Simulation summary

## half-Heusler BiCoZr
HSEsol results
theoretical electronic band gap: 1.4 eV

## boron nitride (BN) in Fmm2
GW (G₀W₀@PBEsol) results
theoretical electronic band gap: 5.0 eV
experiment: BN (P63/mmc): optical gap 5.96 eV (deep-UV photoluminescence)

## RuWN in R3m
PBE results
theoretical electronic band gap: 0.0 eV

## cubic gallium phosphide, at 1.5 GPa
GW (G₀W₀@PBEsol) results
theoretical electronic band gap: 2.0 eV
experiment: GaP (cubic, F-43m) at ambient pressure: band gap 2.26 eV (300 K)